Simulation summary

crystal, space group, theory, remark, result, experimental value
L21 Co2MnTi, -, r2SCAN meta-GGA, -, largest site-resolved magnetic moment 3.35 μB; spontaneous magnetization 1.17 T; magnitude of the spin polarisation P at the Fermi energy 84 %; magnetic energy difference ΔE = E_other − E_FM (lowest-energy other order) 122 meV per magnetic atom, -
Co2NiMg2Se5, #115, r2SCAN meta-GGA, -, largest site-resolved magnetic moment 2.32 μB; spontaneous magnetization 0.00 T; magnitude of the spin polarisation P at the Fermi energy 0.0 %, -
Co15La2Br2, #147, DFT (PBE), -, largest site-resolved magnetic moment 1.72 μB; spontaneous magnetization 0.81 T; magnitude of the spin polarisation P at the Fermi energy 67 %; magnetic energy difference ΔE = E_other − E_FM (lowest-energy other order) 39 meV per magnetic atom, -
Mn2LaSi2, #139, DFT (PBE), -, largest site-resolved magnetic moment 1.88 μB; spontaneous magnetization 0.00 T; magnitude of the spin polarisation P at the Fermi energy 0.0 %; magnetic energy difference ΔE = E_other − E_FM (lowest-energy other order) -7 meV per magnetic atom, "ordered moment = 2.74 μB (for Mn, 4.2 K, neutron powder diffraction), net moment = 0.688 μB/atom (give or take 0.08, the ferromagnetic component of a canted order, at 3 K, by neutron diffraction, on a powder)"
VMn, Pm-3m, r2SCAN meta-GGA, -, largest site-resolved magnetic moment 2.62 μB; spontaneous magnetization 0.09 T; magnitude of the spin polarisation P at the Fermi energy 6 %, -
9R-CoCsF3, -, r2SCAN meta-GGA, -, largest site-resolved magnetic moment 2.62 μB; spontaneous magnetization 0.00 T; magnetic energy difference ΔE = E_other − E_FM (lowest-energy other order) -14 meV per magnetic atom, -
SrFe2As2, I4/mmm, DFT (PBE), -, largest site-resolved magnetic moment 1.86 μB; spontaneous magnetization 0.00 T; magnitude of the spin polarisation P at the Fermi energy 0.0 %; magnetic energy difference ΔE = E_other − E_FM (lowest-energy other order) -63 meV per magnetic atom, ordered moment = 0.94 μB (for Fe)
Mn7Co6Al7, P4/mmm, r2SCAN meta-GGA, the magnetic order is undecided, largest site-resolved magnetic moment 3.79 μB; spontaneous magnetization 0.13 T; magnitude of the spin polarisation P at the Fermi energy 15 %, -
MnCoLaO6, #149, r2SCAN meta-GGA, the magnetic order is undecided, largest site-resolved magnetic moment 2.28 μB; spontaneous magnetization 0.11 T; magnetic energy difference ΔE = E_other − E_FM (lowest-energy other order) -187.8 meV per magnetic atom, -
MnCsCl3, #166, r2SCAN+U, -, largest site-resolved magnetic moment 4.49 μB; spontaneous magnetization 0.00 T; magnetic energy difference ΔE = E_other − E_FM (lowest-energy other order) -24 meV per magnetic atom, -
SnNiMn7, #156, r2SCAN meta-GGA, -, largest site-resolved magnetic moment 3.84 μB; spontaneous magnetization 0.00 T; magnitude of the spin polarisation P at the Fermi energy 0.0 %, -
MnAs, #194, r2SCAN meta-GGA, -, largest site-resolved magnetic moment 3.96 μB; spontaneous magnetization 1.29 T; magnitude of the spin polarisation P at the Fermi energy 49 %; magnetic energy difference ΔE = E_other − E_FM (lowest-energy other order) 43 meV per magnetic atom, "MnAs (NiAs type, P63/mmc): ordered moment = 3.4 μB (for Mn); MnAs (hexagonal, P63/mmc): saturation magnetisation = 0.842 T"
MnSbO, #129, r2SCAN+rVV10, -, largest site-resolved magnetic moment 3.71 μB; spontaneous magnetization 0.00 T; magnitude of the spin polarisation P at the Fermi energy 0.0 %, -
t-FeLiO2, #33, r2SCAN+U, -, largest site-resolved magnetic moment 3.71 μB; spontaneous magnetization 0.00 T; magnetic energy difference ΔE = E_other − E_FM (lowest-energy other order) -252 meV per magnetic atom, "FeLiO2 (tetragonal, I41/amd): ordered moment = 4.5 μB (for Fe, 77 K)"
MnLaSiF, #125, r2SCAN meta-GGA, -, largest site-resolved magnetic moment 3.52 μB; spontaneous magnetization 0.00 T; magnitude of the spin polarisation P at the Fermi energy 0.0 %; magnetic energy difference ΔE = E_other − E_FM (lowest-energy other order) -154 meV per magnetic atom, -